How well do first-principles methods describe kagome-staircase Co3V2O8?

Volume. In the lab it is 11.07 Å³/atom (diffraction) and 11.07 Å³/atom (diffraction). Calculations give 10.94 Å³/atom with r2SCAN+U+rVV10, 11.06 Å³/atom with r2SCAN+U and 10.84 Å³/atom with r2SCAN meta-GGA.

Density. Experiment gives 4.7 g/cm³ (orthorhombic). Calculations give 4.69 g/cm³ with r2SCAN+U, 4.79 g/cm³ with r2SCAN meta-GGA and 4.75 g/cm³ with r2SCAN+U+rVV10.

Bulk modulus. Experiment gives 122 GPa (powder, high-pressure X-ray diffraction to 9.3 GPa) and 127 GPa (powder, high-pressure XRD to 9.3 GPa). Calculations give 132 GPa with r2SCAN+U.